PET-OMAD-S (machine-learned potential) gives a 2D sheet of Ga6Te2SSe3 (remark: doubtful: the cell and its end members may not have kept one structure) a ΔE_mix vs. isostructural 2D Ga2TeSe and 2D Ga2SSe of -8.365 meV/atom.
PBEsol predicts that KH2OBr3 (Pc) has an average distance from Br to its 2 nearest neighbors of 2.513 Å.
PBEsol predicts that a (1 1 0)-oriented surface of NiCuAl2 (P4/mmm) (6.2 Å film) has a surface energy γ of 1.51 J/m².
PET-MAD-S 1.6 (machine-learned potential) predicts that vacancy-ordered double perovskite Cs2SnCl6 (Fm-3m) has a cell volume per atom of 31.9 Å³/atom. Measurements on it find a volume of 30.78 Å³/atom (diffraction).
PBEsol+D3 predicts that a zinc dopant on a gallium site in InGaAl2N4 (P3m1) (1 in 4) has a theoretical largest energy gap near the Fermi level of 1.421 eV and a theoretical energy separation between the highest filled and lowest empty states of 0.000 eV.
PBE+D3 gives a (1 1 0)-oriented surface of ordered NaBr0.5Cl0.5 (P4/mmm) (14.4 Å film) an ionisation energy of 6.69 eV.
PBE predicts that neutral oxygen in an interstitial position in AlB2-type hafnium diboride (P6/mmm) (24-atom cell, B-rich) has a formation energy of 2.42 eV.
PBE gives a lead dopant on an arsenic site (site 2 of 2) in TiP-type zirconium monoarsenide (P63/mmc) (1 in 16) a unit-cell edge length a of 3.855 Å, a c lattice constant of 13.01 Å, an average bond length at the dopant site (6 nearest neighbors) of 2.949 Å and a per-atom volume change ΔV/V0 of 1.534 %.
PBE predicts that SrPtIn2 (Cmcm) has an electronic DOS in a window of about ±0.2 eV centered on the Fermi energy of 0.440 states/eV per atom.
r2SCAN predicts that rock-salt NaF (Fm-3m) has a theoretical largest energy gap near the Fermi level of 7.148 eV and a theoretical energy separation between the highest filled and lowest empty states of 7.148 eV. Measurements on it find a band gap of 11.5 eV.
HSE06@PBE predicts that WTeSe (C2/m) has a theoretical lowest direct bandgap of 1.454 eV.
PBEsol predicts that a (1 0 0)-oriented surface of RuNiAl3 (I4mm) (7.6 Å film) has a theoretical band gap of 0.00 eV.